Calculated properties

1. tetragonal RuCu2Al6 (I4/mmm), at 1.5 GPa: DFT-LDA cell volume per atom 15.5 Å³ per atom
2. monoclinic Ti4AlSiC2 (Pm), at 15 GPa: GGA-PBE cell volume per atom 12.4 Å³ per atom
3. cubic CuCl2 (Fm-3m): PBEsol+D3(BJ) cell volume per atom 17.8 Å³ per atom [experiment: CuCl2 (C2/m): volume 21.92 Å³/atom (diffraction)]
4. CuAu-ordered GaAs0.5Sb0.5 (P-4m2): GGA-PBEsol cell volume per atom 25.7 Å³ per atom